Simulation summary

formula & symmetry & system & functional & net magnetic moment [μB/atom] & experiment \\
\hline
Ba1 Mn3 O9 Sn1 & P$\bar{6}$c2, no. 188 & - & r2SCAN meta-GGA & 0.64 & - \\
Co1 P1 Pb2 Rh4 & Pbam, no. 55 & - & DFT (PBE) & 0.00 & - \\
Heusler FeCo$_{2}$Si & - & - & PW91 & 1.29 & saturation moment per atom = 1.468 μB \\
rutile VO$_{2}$ & - & biaxial ε$_{∥}$ = +0.8%, (100) plane & DFT (PBEsol) & 0.33 & - \\